First-principles data

Formula & Symmetry & Theory & Atomic volume at 300 K with phonon contributions (r2SCAN+U) [Å3/atom] & experiment \\
\hline
Cr1 Fe1 O6 Te1 & P42nm & r2SCAN+U, at 300 K with vibrations & 10.72 & - \\
MgVO3 & Cmcm & r2SCAN+U, at 300 K with vibrations & 13.99 & MgVO3 (Cmmm): volume 13.88 Å³/atom (diffraction) \\
A-site-ordered perovskite YCu3Cr4O12 & - & r2SCAN+U, at 300 K with vibrations & 9.66 & - \\
Ca1 Cr1 O3 & Pnma & r2SCAN+U, at 300 K with vibrations & 10.61 & - \\